Calculated properties

When AgCd2GaSe4 (phase not stated) is measured, the band gap is 1.7 eV (293 K, approximate value).
Q: What does RS-DDH give for tetragonal AgCd2GaSe4 (I-42m, #121)?
A: The computed widest gap near the Fermi level is 1.481 eV and the computed gap between filled and empty levels is 1.481 eV.

Q: What does r2SCANh give for substitutional Ga on the Si site (GaSi) (6-fold site) in monoclinic HfGe2Si3N8 (C2/m, #12) (1 out of 6) (remark: doubtful: the moment doesn't fit the electron count, so bands are partly filled on this k-mesh)?
A: The computed widest gap near the Fermi level is 2.021 eV, the computed gap between filled and empty levels is 0.000 eV, the net spin moment of the cell is 0.750 μB and the largest spin moment on one atom is 0.100 μB.

Q: What does DFT-r2SCAN give for Rb substituting for Ba (site 2 of 2) in Ba2MnO3 (C2/c) (1 in 8) (remark: not the ground state)?
A: The computed widest gap near the Fermi level is 0.709 eV and the computed gap between filled and empty levels is 0.000 eV.

In the lab, undoped SiO2 (phase not stated) shows a band gap of 9.0 eV (300 K).
Task: estimate the DFT-HSE06 result for a neutral vacant O site (VO) (site 4 of 4) in orthorhombic SiO2 (Pmma, #51) (cell size N_atoms = 36).
Answer: computed widest gap near the Fermi level 6.743 eV and computed gap between filled and empty levels 6.743 eV

When undoped BeO (wurtzite, P63mc) is measured, the band gap is 10.6 eV.
Q: What does B3PW91 give for substitutional Pt on the Be site (PtBe) in beta-BeO (1 out of 32)?
A: The computed widest gap near the Fermi level is 2.683 eV, the computed gap between filled and empty levels is 2.594 eV, the net spin moment of the cell is 2 μB and the largest spin moment on one atom is 1.307 μB.

In experiments on undoped CuCNS (P63mc), the band gap is 3.6 eV.
Q: What does r2SCAN+D3(BJ)-ATM give for substitutional Bi on the S site (BiS) in β-CuCNS (P63mc, #186) (1 out of 8)?
A: The computed widest gap near the Fermi level is 1.302 eV and the computed gap between filled and empty levels is 0.000 eV.

Q: What does DFT-HSE06 give for a neutral Al vacancy (site 2 of 5) in Al4As3Sb (Amm2) (48-atom cell)?
A: The computed widest gap near the Fermi level is 0.622 eV and the computed gap between filled and empty levels is 0.000 eV.

Task: estimate the r2SCAN+D3(BJ)-ATM result for substitutional Ru on the Ta site (RuTa) (6-fold site) in orthorhombic LiSrHTa2O7 (Ama2, #40) (25% Ru doping) (remark: doubtful: the moment doesn't fit the electron count, so bands are partly filled on this k-mesh).
Answer: computed widest gap near the Fermi level 0.665 eV and computed gap between filled and empty levels 0.000 eV

Task: estimate the DFT (LDA) result for substitutional Fe on the Mo site (FeMo) (site 3 of 3) in orthorhombic WMo3Se4Te4 (Pmm2, #25) (1 out of 6).
Answer: computed widest gap near the Fermi level 0.331 eV and computed gap between filled and empty levels 0.331 eV

Q: What does GW (G0W0@r2SCAN) give for substitutional P on the C site (PC) (next to 1 H) in monoclinic ZnC4H2O4 (C2/c, #15) (12.5% P doping) (remark: doubtful)?
A: The computed widest gap near the Fermi level is 3.393 eV.

As measured, undoped AgGaTe2 (I-42d) has a band gap of 1.15 eV.
Task: estimate the DFT-HSE06 result for Pt substituting for Ag in AgGaTe2 (I-42d) (1 in 10).
Answer: computed widest gap near the Fermi level 0.580 eV and computed gap between filled and empty levels 0.000 eV

Q: What does DFT-HSE06 give for a neutral Se vacancy (site 1 of 6) in WMo3S2Se6 (Pm) (24-atom cell)?
A: The computed widest gap near the Fermi level is 0.715 eV and the computed gap between filled and empty levels is 0.715 eV.

Q: What does SCAN0 give for substitutional P on the O site (PO) (site 2 of 3) in hexagonal SrTa4O11 (P6322, #182) (1 out of 22)?
A: The computed widest gap near the Fermi level is 2.993 eV, the computed gap between filled and empty levels is 2.993 eV, the net spin moment of the cell is 1 μB and the largest spin moment on one atom is 0.395 μB.

Task: estimate the DFT-r2SCAN result for monoclinic CuBi3O6 (P2/m, #10).
Answer: computed widest gap near the Fermi level 1.145 eV and computed gap between filled and empty levels 0.734 eV

Task: estimate the DFT-r2SCAN result for a neutral vacant P site (VP) (site 2 of 3) in triclinic Ga2Al2NP3 (P1, #1) (cell size N_atoms = 32).
Answer: computed widest gap near the Fermi level 0.709 eV and computed gap between filled and empty levels 0.000 eV

Q: What does PBE0 give for substitutional O on the P site (OP) (site 1 of 2) in monoclinic Al2PN (Cm, #8) (1 out of 9) (remark: doubtful: the moment doesn't fit the electron count, so bands are partly filled on this k-mesh)?
A: The computed widest gap near the Fermi level is 1.465 eV, the computed gap between filled and empty levels is 0.000 eV, the net spin moment of the cell is 0.750 μB and the largest spin moment on one atom is 0.111 μB.

Task: estimate the r2SCAN0 result for the neutral S self-interstitial (S_i) in trigonal TiSnS4 (P3m1, #156) (cell size N_atoms = 36).
Answer: computed widest gap near the Fermi level 1.792 eV and computed gap between filled and empty levels 1.792 eV

Q: What does HSEsol give for a neutral vacant Br site (VBr) in triclinic CuFeCl3Br (P1, #1) (cell size N_atoms = 24) (remark: doubtful)?
A: The computed widest gap near the Fermi level is 1.043 eV.

Experimentally, undoped CdSnO3 (Pnma) has a band gap of 3.0 eV (powder).
Q: What does ωB97X give for substitutional Ge on the Sn site (GeSn) in orthorhombic CdSnO3 (Pnma, #62) (1 out of 8)?
A: The computed widest gap near the Fermi level is 7.442 eV and the computed gap between filled and empty levels is 7.442 eV.

Q: What does DFT (LDA) give for substitutional In on the Ge site (InGe) (site 5 of 7) in monoclinic SnGe7Se8 (Pm, #6) (1 out of 14) (remark: doubtful: it relaxed to a cell whose proportions differ from the given one's by over 8%)?
A: The computed widest gap near the Fermi level is 0.266 eV and the computed gap between filled and empty levels is 0.000 eV.

Task: estimate the DFT-PBEsol result for a neutral O vacancy (next to 4 Cd and 2 Zn) in Mg2CdZnO4 (P4/mmm) (32-atom cell).
Answer: computed widest gap near the Fermi level 0.297 eV and computed gap between filled and empty levels 0.297 eV

In experiments on Si0.4Ge0.6 (alloy, amorphous), the optical gap is 1.53 eV (film, hydrogenated (about 10 at.% H), E04 gap (absorption 10^4 cm-1), photothermal deflection spectroscopy).
Q: What does HSEsol give for tetragonal Ge3Si2 (I41/amd, #141)?
A: The computed widest gap near the Fermi level is 0.873 eV and the computed gap between filled and empty levels is 0.873 eV.

Q: What does DFT-HSE06 give for substitutional Hg on the In site (HgIn) (site 2 of 2) in monoclinic TlIn4I5 (C2/m, #12) (1 out of 12)?
A: The computed widest gap near the Fermi level is 1.630 eV and the computed gap between filled and empty levels is 0.000 eV.

Q: What does DFT-HSE06 give for In substituting for Zr in Na2ZrTeO6 (R-3) (1 in 4)?
A: The computed widest gap near the Fermi level is 3.935 eV, the computed gap between filled and empty levels is 0.000 eV, the net spin moment of the cell is 1 μB and the largest spin moment on one atom is 0.092 μB.

Task: estimate the TASK result for triclinic Pb3Bi2S6 (P-1, #2).
Answer: computed widest gap near the Fermi level 1.483 eV and computed gap between filled and empty levels 1.483 eV

Q: What does DFT-HSE06 give for substitutional Hg on the Cd site (HgCd) in tetragonal Mg2CdZnS4 (I-42m, #121) (1 out of 5)?
A: The computed widest gap near the Fermi level is 3.271 eV and the computed gap between filled and empty levels is 3.271 eV.

Q: What does DFT-r2SCAN give for substitutional Se on the Te site (SeTe) (site 1 of 3) in orthorhombic Cd6STe5 (C222, #21) (1 out of 20)?
A: The computed widest gap near the Fermi level is 1.075 eV and the computed gap between filled and empty levels is 1.075 eV.

Task: estimate the DFT-HSE06 result for substitutional Cr on the Si site (CrSi) in tetragonal Ag4SiO4 (P42/n, #86) (1 out of 4).
Answer: computed widest gap near the Fermi level 1.835 eV, computed gap between filled and empty levels 1.835 eV, net spin moment of the cell 2 μB and largest spin moment on one atom 1.638 μB

Task: estimate the rMS-RPBEl result for a neutral vacant K site (VK) in rhombohedral K3AuSe2 (R-3c, #167) (cell size N_atoms = 24).
Answer: computed widest gap near the Fermi level 2.703 eV and computed gap between filled and empty levels 0.000 eV

Task: estimate the mBEEF result for Zn substituting for Al in Sc2GaAlN4 (P2/m) (1 in 4).
Answer: computed widest gap near the Fermi level 1.864 eV and computed gap between filled and empty levels 0.000 eV

Task: estimate the DFT-HSE06 result for a neutral vacant Pb site (VPb) (site 1 of 5) in triclinic Pb5Sn2Se6Te (P1, #1) (cell size N_atoms = 28).
Answer: computed widest gap near the Fermi level 0.389 eV and computed gap between filled and empty levels 0.000 eV

Q: What does DFT-HSE06 give for monoclinic CdGa5Al5O16 (Cm, #8)?
A: The computed widest gap near the Fermi level is 4.344 eV and the computed gap between filled and empty levels is 4.344 eV.